Calculated properties

| Compound | Space group | System | Theory | Remark | Result | expt. |
|---|---|---|---|---|---|---|
| TiPtO4 | I41md | - | r²SCANh | - | computed largest spacing between adjacent energy levels near the Fermi level 1.948 eV; computed occupied-unoccupied gap 1.948 eV | - |
| rhombohedral YSc4CuS8 | No. 160 | neutral S vacancy defect (next to 4 Sc), 28-atom simulation cell | DFT-r2SCAN | - | computed largest spacing between adjacent energy levels near the Fermi level 0.849 eV; computed occupied-unoccupied gap 0.294 eV | - |
| wolframite-type NiMoO4 | - | Sb at the Mo position, 1 out of 4 | HISS | not the ground state; doubtful | computed largest spacing between adjacent energy levels near the Fermi level 1.911 eV | undoped NiMoO4 (P2/c): band gap = 1.7 eV (polycrystal, 295 K, optical reflectance edge) |
| orthorhombic KNbO3 | No. 38 | C at the O position (6-fold site), 1 out of 18 | AK13 | - | computed largest spacing between adjacent energy levels near the Fermi level 1.726 eV; computed occupied-unoccupied gap 1.726 eV | - |
| tetragonal Cu2ZnSnS4 | No. 121 | O at the S position, 1 out of 16 | HSE03 | - | computed largest spacing between adjacent energy levels near the Fermi level 0.866 eV; computed occupied-unoccupied gap 0.866 eV | - |
| CdZnS2 | Cm | - | DFT-HSE06 | - | computed largest spacing between adjacent energy levels near the Fermi level 2.546 eV; computed occupied-unoccupied gap 2.546 eV | - |
| monoclinic Ge8SSe6Te | No. 6 | Sb at the Ge position (site 1 of 8), 1 out of 16 | rVV10 | - | computed largest spacing between adjacent energy levels near the Fermi level 0.545 eV; computed occupied-unoccupied gap 0.000 eV | - |
| orthorhombic SnSi4Ge5 | No. 44 | - | HSE06@PBE | - | computed largest spacing between adjacent energy levels near the Fermi level 0.754 eV; computed occupied-unoccupied gap 0.754 eV | - |
| orthorhombic MgCuVO4 | No. 63 | - | DFT-PBEsol | - | computed largest spacing between adjacent energy levels near the Fermi level 1.365 eV; computed occupied-unoccupied gap 1.365 eV | - |
| trigonal CdHgTe2 | No. 152 | Li at the Hg position, 1 out of 9 | DFT-PBEsol | - | computed largest spacing between adjacent energy levels near the Fermi level 0.602 eV; computed occupied-unoccupied gap 0.000 eV | - |
| triclinic AlBAs2 | No. 1 | Ge at the As position (site 6 of 6), 1 out of 24 | DFT-PBEsol | - | computed largest spacing between adjacent energy levels near the Fermi level 0.259 eV; computed occupied-unoccupied gap 0.000 eV | - |
| rhombohedral Sr4AuN2I | No. 166 | - | DFT-PBEsol | - | computed largest spacing between adjacent energy levels near the Fermi level 0.710 eV; computed occupied-unoccupied gap 0.710 eV | - |